We ran DFT-PBEsol on trigonal BaHfAs₂O₈ (space group #147) and found that its lowest zone-center optical phonon frequency (negative if imaginary) is 39.23 cm^-1, its direction-averaged optical dielectric constant is 3.406, its zero-frequency electronic refractive index (directional average) is 1.846 and its ne − no is -0.013.
We ran DFT-r2SCAN on Cs2Na2HgP2 (space group R-3m) and found that its formation enthalpy is -0.42 eV per atom.
When orthorhombic TaSi₂ (space group #63) is calculated with DFT-r2SCAN, the electronic density of states near the Fermi level (within about 0.2 eV) is 0.369 states/eV per atom.
When tetragonal La₃Ga₂ (space group #139) ((001) biaxial strain, ε = -3%) is calculated with DFT-r2SCAN, the unit-cell edge length a is 3.743 Å, the c lattice constant is 20.18 Å, the D_calc is 6.533 g cm⁻³, the mean nearest-neighbour distance is 3.212 Å, the shortest La–neighbor distance in the first coordination shell is 3.188 Å and the longest La bond length in the first coordination shell is 4.349 Å.
When monoclinic In₂S₃ (space group #12) is calculated with DFT-r2SCAN, the formation enthalpy is -0.74 eV per atom. In the lab, In2S3 (I41/amd) shows a formation enthalpy of -85 kcal/mol (298 K).
We ran r2SCAN+rVV10 on rhombohedral Pb₅S₄Te (space group #166) (remark: doubtful) and found that its harmonic average of the effective mass of holes over crystal directions is 0.138 mₑ.
When tetragonal In₂GaAlAs₄ (space group #121) is calculated with B1WC, the theoretical minimum direct energy gap is 1.021 eV.
When rhombohedral KRhTeSe (space group #160) is calculated with DFT-HSE06, the D_calc is 5.696 g cm⁻³, the mean nearest-neighbour distance is 2.745 Å, the mean bond length at the Se site for 3-fold coordination is 2.584 Å and the mean bond length at the Te site for 3-fold coordination is 2.628 Å.
When Ru3Sb2 (space group P-3m1) is calculated with DFT-HSE06, the lowest zone-center optical phonon frequency (negative if imaginary) is 111.8 cm^-1.
When Heusler TaCo₂Ga ((001) biaxial strain, ε = -3.6%) is calculated with DFT-r2SCAN, the lowest zone-center optical phonon frequency (negative if imaginary) is 172.5 cm^-1.
We ran DFT (LDA) on tetragonal Hf₃Pt₃Ge₂C (space group #119) and found that its volume per atom is 17.7 Å³ per atom.
We ran rev-vdW-DF2 on rhombohedral RbYSeTe (space group #160) and found that its lowest zone-center optical phonon frequency (negative if imaginary) is 71.12 cm^-1.
When rhombohedral InAlN₂ (space group #160) is calculated with DFT-r2SCAN (remark: without LO-TO splitting), the highest-frequency Γ mode without LO–TO splitting is 792 cm^-1.
We ran DFT-PBEsol on NaAuSe2 (space group C2/m) and found that its lowest zone-center optical phonon frequency (negative if imaginary) is 77.82 cm^-1.
When orthorhombic Ge₇C₃ (space group #44) is calculated with PET-OMat-S (machine-learned potential), the lowest zone-center optical phonon frequency (negative if imaginary) is 59.69 cm^-1.
When orthorhombic Si₄CGe₃ (space group #38) (at a pressure of 9 GPa) is calculated with GFN1-xTB (tight binding), the theoretical Eg is 0.00 eV.
When cubic antiperovskite Ca₃GeO (space group #221) (+1.5% axial strain in the [001] direction) is calculated with BEEF-vdW, the lowest zone-center optical phonon frequency (negative if imaginary) is 81.14 cm^-1.
When cubic MgHfRuCu (space group #216) is calculated with DFT-HSE06, the bulk modulus K is 137 GPa.
We ran DFT-HSE06 on rhombohedral InAlP₂ (space group #160) and found that its theoretical Eg is 1.93 eV. In experiments on Al0.5In0.5P (alloy, F-43m), the smallest direct gap is 2.61 eV (film, 6e+17 carriers per cm³, p-type cladding layer in laser structure, photoreflectance).
We ran r2SCAN+D3(BJ) on hexagonal Ca₂Cu₂SbAs (space group #187) and found that its formation enthalpy is -0.85 eV per atom.
We ran DFT-HSE06 on monoclinic Cd₃SbBr₂Cl (space group #6) and found that its theoretical Eg is 1.33 eV.
We ran DFT (LDA) on InSbS3 (space group C2/m) (-1% biaxial strain in the (100) plane) and found that its strain energy is 1.579 meV per atom and its avg. in-plane stress (+ = tension) is -1.108 GPa.
We ran vdW-DF3-opt1 on orthorhombic TaPd₃ (space group #69) and found that its electronic density of states near the Fermi level (within about 0.4 eV) is 0.401 states/eV per atom.
When B2 MgAg (space group Pm-3m) is calculated with SevenNet-l3i5 (machine-learned potential), the volume per atom is 18.6 Å³ per atom. When it is measured, the volume is 16.85 Å³/atom (diffraction).